Compound; Symmetry; System; Functional; Result; measured
carbon; -; 2D sheet, -1.5% uniaxial strain along a shortest lattice vector; PET-MAD-S 1.6 (machine-learned potential); "total energy per atom referenced to zero strain 5.507 meV/atom; uniaxial stress (tension positive) -4.601 N/m"; -
IrCo; R-3m; -2.4% biaxial strain in the (0001) plane, other dimensions held; WC; "density of states within about 0.4 eV of the Fermi energy 1.243 states/eV per atom; largest single-site spin moment (m_max) 1.292 μB"; -
quartz-type gallium phosphate; -; at 4 GPa; SevenNet-l3i5 (machine-learned potential); volume 12.4 Å^3/atom; GaPO4 (P3121) at ambient pressure: volume 12.74 Å³/atom (293 K, diffraction)
TiTa; P4/mmm; -; PBE; volume 17.9 Å^3/atom; -